We ran PBE+U on Sr2CrGaO5 (Ima2) and found that its volume per atom is 13.8 Å³ per atom.
When 6H-silicon carbide (ε_biax = +2% in the (0001) plane) is calculated with MACE-MPA-0 (machine-learned potential), the elastic strain energy is 14.72 meV per atom and the avg. in-plane stress (+ = tension) is 10.81 GPa.
When AlN (F-43m) is measured, the highest zone-centre phonon is 646 cm⁻¹ (film, infrared spectroscopic ellipsometry). When 2H-aluminum nitride (at 10 GPa) is calculated with DFT (PBEsol) (remark: without LO-TO splitting), the top zone-centre optical mode is 753 cm⁻¹.
We ran PET-OMat-S (machine-learned potential) on Ni4InGe (nickel indium germanide) (P-6m2, #187) and found that its lowest ω_opt(Γ) (< 0 if imaginary) is -55.11 cm⁻¹.